First-principles data

W2Mo2C3 (P63/mmc), (10-10) surface by DFT (PBEsol) => E_surf 3.4 J/m2
Pb2Sb2O7 (Ima2), temperature: 300, mass of: Pb, mass: 137.3 by Boltzmann equation in PET-MAD, on a structure that the potential relaxed and DFT didn't, with Pb's mass set to 137.3 => relative coherence contribution to the lattice thermal conductivity at 300 K (BTE, machine-learned potential, mass of one element modified) 38.91 %, relative contribution of four-phonon processes to the scattering of heat-carrying modes at 300 K, from the Boltzmann transport equation with a machine-learned potential and one element's atomic mass modified 14.2 %, Λ_50 at 300 K (phonon BTE, MLIP, mass of one element changed) 1.9 nm, a-axis phonon thermal conductivity κ_ph at T = 300 K (Boltzmann transport, machine-learned force field, one element's mass artificially changed) 1.58 W/(m·K), BTE-calculated LTC along the b axis at 300 K using a machine-learned force field with one element assigned a different mass 1.50 W/(m·K), phonon thermal conductivity in the c direction at 300 K from the Boltzmann transport equation using a machine-learned interatomic potential, with one element's mass altered 1.40 W/(m·K)
magnesium aluminum titanium nitride (MgAl4Ti5N10) (P3m1) by DFT (r2SCAN) => average volume per atom 10 A^3/atom
NdZnPO (R-3m) by hybrid DFT (HSE06) (remark: 4f moments left out) => net spin moment 0.0 Bohr magnetons per atom [expt.: saturation moment per atom 0.42 μB (trigonal rhombohedral bilayer triangular lattice, single crystal, in a saturating field, magnetization)]